DFT results

ordered HgS$_{0.5}$Se$_{0.5}$ [P3m1, No. 156], -0.75% biaxial strain parallel to (0001) | PBE0 | calculated E$_{gap}$ 0.00 eV
PtSeTe, 2D sheet | PBE+SOC | calculated E$_{gap}$ 0.00 eV
ordered InP$_{0.6}$As$_{0.4}$ [R3m, No. 160] | DFT (PBEsol) (remark: doubtful: the gap is so narrow that the bands may be crossed or inverted) | calculated E$_{gap}$ 0.07 eV; vs experiment: InP0.6As0.4 (alloy, F-43m): band gap = 0.93 eV (film, 4 K, photoluminescence)
Al4Sb3P [P-43m], +1% uniaxial strain along [111] | GW (G₀W₀@PBE) | calculated E$_{gap}$ 1.37 eV